First-principles data

NaCl-type NaBr by LDA → V/N 24.3 Å3/atom; vs experimental value: volume 26.64 Å³/atom (diffraction)
Ba3CaTa2O9 in #164 by r²SCAN → V/N 14.7 Å3/atom
Fr6H2BrCl3 in #8, (100)-plane biaxial strain: +1.5% by HISS → V/N 43.3 Å3/atom
TaPt2 in Cmcm by PBEsol → V/N 15.9 Å3/atom; vs experimental value: volume 15.90 Å³/atom (diffraction)
ordered ZrTe0.5S0.5 in #26 by LDA → V/N 21.3 Å3/atom
Mg4ZnCdS6 in #12, at p = 10 GPa by LDA → V/N 15.7 Å3/atom
CuAu-I ordered In0.5Ga0.5As by SCAN+rVV10 → V/N 25.2 Å3/atom
LiScC in #216 by PET-OMat-S (machine-learned potential) → V/N 12.5 Å3/atom
NbMoS2Se2 in P-6m2 by rVV10 → V/N 20.6 Å3/atom
InGa3P2As2 in P3m1, at 4 GPa by r²SCAN → V/N 21.8 Å3/atom
BiTe in #225 by HSE06 → V/N 33.1 Å3/atom; vs experimental value: volume 33.85 Å³/atom (diffraction)
LiSb3O4Br2 in #38 by r²SCAN → V/N 17.6 Å3/atom